Calculated properties

Cu4Zn2Ge2SeS3Te4 (space group Cm) by HSE06 → calculated band gap 0.43 eV
Cu₄SiGeTe₆ (space group Cm) by r2SCAN → near-Fermi-level density of states (DOS, window half-width ≈ 0.4 eV) 0.199 states/eV per atom, arithmetic mean of the Voigt and Reuss shear moduli 25.92 GPa, Young's modulus (Voigt–Reuss–Hill average) 67.47 GPa, energy relative to the composition-weighted average of Cu₂GeTe₃ and Cu₂SiTe₃ in their Imm2 forms -0.932 meV atom⁻¹, VRH Poisson's ratio 0.301, longitudinal wave speed cL in a polycrystal 3.942 km s⁻¹
MgMnSe2 (space group P-4m2) by CAM-B3LYP → maximum site-projected spin moment 4.483 μ_B
Si6CGe5 (space group C222), neutral Ge vacancy (site 2 of 3), 24-atom cell by HSE06 → calculated gap between the highest occupied and lowest unoccupied levels 0.000 eV
CaCuAs (space group P-6m2), (11-20) surface, 4.1 Å film by LDA → E_vac − E_VBM 3.63 eV
ZrTi₂WN₂(010) surface (space group Amm2), 6.9 Å thick film by r2SCAN → surface formation energy 2.20 J m⁻²
Cu₂O (red copper oxide) (space group P4₃2₁2), (101)-oriented surface, 3.5 Å thick film by HSE06 → near-Fermi-level density of states (DOS, window half-width ≈ 0.2 eV) 0.436 states/eV per atom
orthorhombic perovskite lead(II) zirconate (space group Pbam), point defect S_O (site 5 of 5), 1 out of 24 by r²SCAN+rVV10 → ΔE_sub 3.03 eV
WAlO₄ (space group C2/m), point defect As_O (site 3 of 3), 1 out of 24 by r²SCAN+D3(BJ) → calculated gap between the highest occupied and lowest unoccupied levels 0.363 eV
ZrOsFeSn (space group P4̄3m) by HSE06 → average volume per atom 15.9 Å³ per atom
HfZrBi(100) surface (space group I4mm), 11.2 Å thick film by optB86b-vdW → calculated band gap 0.00 eV
UB₁₂ (uranium dodecaboride) (space group Fm3̄m), (001)-oriented surface, 3.7 Å thick film by rVV10 → electron work function 5.04 eV [expt.: UB12 (Fm-3m): work function = 2.96 eV (298 K)]
HfTiTa₂Ge₂ (space group I4mm) by HSE06 → calculated band gap 0.00 eV
Y₂RhSn(100) surface (space group P2₁/m), 17.4 Å thick film by r2SCAN → mean nearest-neighbour (NN) spacing 2.790 Å, film thickness (nucleus to nucleus) 16.16 Å, minimum distance between any two atoms 2.729 Å
Hf₂CoNi₃Si₄ (space group P4̄m2) by r2SCAN → near-Fermi-level density of states (DOS, window half-width ≈ 0.4 eV) 0.464 states/eV per atom, spin polarisation in the vicinity of the Fermi level 4.53 %, maximum site-projected spin moment 0.897 μ_B
MgVI₄ (space group R3̄m), point defect Li_Mg, 1 out of 4 by rVV10 → ΔE_sub 0.51 eV
CsLiCdTe₂ (space group I4̄m2) by r²SCAN+SOC → hole effective mass mh* harmonically averaged over directions 0.455 mₑ
Nb₃Rh (space group Fm3̄m), neutral point defect V_Rh, calculated in a cell of 32 atoms by r2SCAN → near-Fermi-level density of states (DOS, window half-width ≈ 0.4 eV) 0.657 states/eV per atom
Pt₃SeS₅, point defect Sb_Pt (next to 6 S) in a sheet, 1 out of 9 by PBEsol (remark: doubtful) → CBM depth below vacuum 4.54 eV
CaAu3Zn3 (space group P63/m), (0001) surface, 6.3 Å film by r2SCAN (remark: doubtful) → near-Fermi-level density of states (DOS, window half-width ≈ 0.2 eV) 0.345 states/eV per atom
FeCo₃Ge(010) surface (space group Cmcm), 14.1 Å thick film by HSE06 (remark: doubtful: it includes the strain energy of another functional's geometry) → surface formation energy 2.53 J m⁻²
MnFeCo2Ni4 (space group P-4m2), Pd substituting for Ni (next to 4 Co, 2 Fe, 2 Mn and 4 Ni), 1 in 16 by PBEsol → near-Fermi-level density of states (DOS, window half-width ≈ 0.4 eV) 1.088 states/eV per atom, spin polarisation in the vicinity of the Fermi level -7.32 %, net μ_spin per cell 43.26 μ_B, maximum site-projected spin moment 2.932 μ_B
pyrite-type FeTe2 (space group Pa-3), (001) surface, 9.3 Å film by PBEsol+DMFT → largest long-lived d-shell local moment in the paramagnetic state 1.454 μ_B, max. instantaneous d moment 2.056 μ_B
TiTe₂ (titanium(IV) telluride) (space group P6₃mc), nanosheet, 4-layer stack by r2SCAN (remark: doubtful: the result may have an error that comes from the set-up or the analysis) → electron work function 4.97 eV [expt.: TiTe2 (1T-CdI2 type, P-3m1): work function = 5.5 eV ((001) face, very-low-energy electron diffraction)]
Ag₂SnSe₃ (space group Fdd2), neutral point defect V_Ag (site 3 of 3), 24-atom supercell, referenced to the pure elements by optB86b-vdW (remark: doubtful: it includes the strain energy of another functional's geometry) → formation energy 0.22 eV
Rh3BSn (space group I4/mcm) by HSE12s → near-Fermi-level density of states (DOS, window half-width ≈ 0.4 eV) 0.313 states/eV per atom
α-cristobalite GeO2 (space group P41212), neutral Ge vacancy, 24-atom cell by PBEsol → net μ_spin per cell 4 μ_B, maximum site-projected spin moment 0.808 μ_B
NbSn₄S₈Se₂ (space group P3̄m1), point defect Br_Se, 1 out of 6 by PBEsol+DMFT → largest long-lived d-shell local moment in the paramagnetic state 0.357 μ_B, max. instantaneous d moment 1.698 μ_B
CaHfNi₂ (space group P4/mmm) by r2SCAN → average volume per atom 17.9 Å³ per atom
Hf₃GaC (space group Cmcm), point defect Mn_Hf (14-fold site), Mn doping level: 16.7% by LDA → near-Fermi-level density of states (DOS, window half-width ≈ 0.4 eV) 0.623 states/eV per atom, spin polarisation in the vicinity of the Fermi level -13.23 %, net μ_spin per cell 1.881 μ_B, maximum site-projected spin moment 2.090 μ_B
BaPdO₃ (space group P6₃mc) by LDA (remark: doubtful: it includes the strain energy of another functional's geometry) → formation energy from the elements -1.85 eV per atom
PtSnTa₂Se₈ (space group P3m1) by r²SCAN+D3(BJ) → near-Fermi-level density of states (DOS, window half-width ≈ 0.4 eV) 0.311 states/eV per atom